DFT results

Calculations on Cu(BF$_4$)F in P4/n, tetragonal with r2SCAN+U+rVV10 (remark: without LO-TO splitting) yield a maximum zone-center phonon frequency (no LO-TO splitting) of 1080 1/cm.
With HSE06 hybrid DFT, we obtain for TiO$_2$ (titanium dioxide) in Pbcn, orthorhombic (remark: without LO-TO splitting) a maximum zone-center phonon frequency (no LO-TO splitting) of 839 1/cm. In the lab, TiO2 (rutile, P42/mnm) shows a highest zone-centre phonon of 826 cm⁻¹ (single crystal, B2g mode).
With r2SCAN0, we obtain for cubic scandium oxide in Ia$\bar{3}$, cubic (remark: without LO-TO splitting) a maximum zone-center phonon frequency (no LO-TO splitting) of 691 1/cm. As measured, Sc2O3 (Ia-3) has a highest zone-centre phonon of 669 cm⁻¹ (powder, Raman).
With r2SCAN meta-GGA, we obtain for BaLaScZrO6 in R3 (remark: without LO-TO splitting) a maximum zone-center phonon frequency (no LO-TO splitting) of 737 1/cm.
With HSE06 hybrid DFT, we obtain for Zr$_2$TiO$_6$ in P4$_2$/mnm, tetragonal (remark: without LO-TO splitting) a maximum zone-center phonon frequency (no LO-TO splitting) of 801 1/cm.
With r2SCAN meta-GGA, we obtain for NiV$_2$O$_6$ (nickel metavanadate) in P2$_1$/c, monoclinic (remark: without LO-TO splitting) a maximum zone-center phonon frequency (no LO-TO splitting) of 892 1/cm.
With HSE06+D3, we obtain for IrB in F-43m (remark: without LO-TO splitting) a maximum zone-center phonon frequency (no LO-TO splitting) of 651 1/cm.
With r2SCAN+U, we obtain for CrWO$_5$ in P4/n, tetragonal (remark: without LO-TO splitting) a maximum zone-center phonon frequency (no LO-TO splitting) of 962 1/cm.
Calculations on Na5Ba4SrMg5Ga5Se20 in I-4 with r2SCAN meta-GGA (remark: without LO-TO splitting) yield a maximum zone-center phonon frequency (no LO-TO splitting) of 323 1/cm.
Calculations on GdW$_2$O$_6$N in Pa$\bar{3}$, cubic with r2SCAN meta-GGA (remark: without LO-TO splitting) yield a maximum zone-center phonon frequency (no LO-TO splitting) of 1160 1/cm.
With r2SCAN+D4, we obtain for WTe$_2$O$_7$ in Pmn2$_1$, orthorhombic (remark: without LO-TO splitting) a maximum zone-center phonon frequency (no LO-TO splitting) of 945 1/cm.
Calculations on Te$_2$SO$_7$ in Pmn2$_1$, orthorhombic with r2SCAN meta-GGA (remark: without LO-TO splitting) yield a maximum zone-center phonon frequency (no LO-TO splitting) of 1187 1/cm.
Calculations on Gd2Hf4O11 in Cm with r2SCAN meta-GGA (remark: without LO-TO splitting) yield a maximum zone-center phonon frequency (no LO-TO splitting) of 732 1/cm.
With r2SCAN+U, we obtain for NpWO$_6$ in P4, tetragonal (remark: without LO-TO splitting) a maximum zone-center phonon frequency (no LO-TO splitting) of 924 1/cm.
With r2SCAN meta-GGA, we obtain for BaMgO2 in P3121 (remark: without LO-TO splitting) a maximum zone-center phonon frequency (no LO-TO splitting) of 637 1/cm.
With r2SCANh, we obtain for ZnAlON in P4$_1$2$_1$2, tetragonal (remark: without LO-TO splitting) a maximum zone-center phonon frequency (no LO-TO splitting) of 713 1/cm.